Calculated properties

Calculations on La₄In₅S₁₃ (Pbam) with r²SCAN yield an average volume per atom of 23.8 Å³/atom. Experiment gives it a volume of 23.38 Å³/atom (diffraction).
With r²SCAN, we obtain for URhGeO (P4/nmm) a computed electronic band gap Eg with SOC included of 0.00 eV.